{"formula": "SnZnCu2S2Se2", "sg": "P1, No. 1", "case": "P1 site ordering, fraction of unlike pairs = 50%", "xc": "r2SCAN", "volume per atom [Å³/atom]": 21.4}
{"formula": "Sn2MnTe2F2", "sg": "P-4m2", "xc": "SevenNet-l3i5 (machine-learned potential)", "volume per atom [Å³/atom]": 23.6}
{"formula": "Ga2ZnMgBa", "sg": "F222, No. 22", "xc": "PBEsol", "volume per atom [Å³/atom]": 23.0}
{"formula": "Tl3RbCs2I6", "sg": "C2/m, No. 12", "xc": "PBEsol", "volume per atom [Å³/atom]": 46.8}
{"formula": "BiPbAu", "sg": "P3m1, No. 156", "case": "+2% equibiaxial strain in (0001)", "xc": "PBEsol", "volume per atom [Å³/atom]": 28.5}
{"formula": "Si13C", "sg": "Imm2, No. 44", "xc": "GAM", "volume per atom [Å³/atom]": 18.3}
{"formula": "Sn2AgPdCa", "sg": "F222, No. 22", "case": "atomic ordering with I-4m2 symmetry", "xc": "r2SCAN", "volume per atom [Å³/atom]": 23.7}
{"formula": "LaRh2P", "sg": "Cmmm", "xc": "r2SCAN", "volume per atom [Å³/atom]": 18.3}
{"formula": "RhRb3H6", "sg": "Fm-3m, No. 225", "case": "P = 3 GPa", "xc": "PBEsol", "volume per atom [Å³/atom]": 14.5}
{"formula": "ferroelectric orthorhombic zirconia", "case": "-3% equibiaxial strain in (010)", "xc": "rigid-ion Morse (force field)", "volume per atom [Å³/atom]": 11.0, "lab value": "unstrained ZrO2 (Pca21): volume 11.28 Å³/atom (diffraction)"}
{"formula": "Sn2AgLaMg", "sg": "I-4m2, No. 119", "xc": "optB88-vdW", "volume per atom [Å³/atom]": 26.1}
{"formula": "Pt2ScGe", "sg": "Cmcm, No. 63", "xc": "PBEsol", "volume per atom [Å³/atom]": 16.3}
{"formula": "cobalt monosilicide (CoSi)", "sg": "C2/m, No. 12", "xc": "r2SCAN", "volume per atom [Å³/atom]": 11.5}
{"formula": "Ga2Ni3IrMn2", "sg": "P-4m2, No. 115", "xc": "BEEF-vdW", "volume per atom [Å³/atom]": 12.9}
{"formula": "TiMnAgS4", "sg": "Imma, No. 74", "case": "+3% equibiaxial strain in (001)", "xc": "PBEsol", "volume per atom [Å³/atom]": 18.5}
{"formula": "Au2V", "sg": "Cmcm, No. 63", "case": "uniaxial strain ∥ [100]: -4.5%", "xc": "PBEsol", "volume per atom [Å³/atom]": 15.7, "lab value": "unstrained Au2V (Cmcm): volume 15.93 Å³/atom (diffraction)"}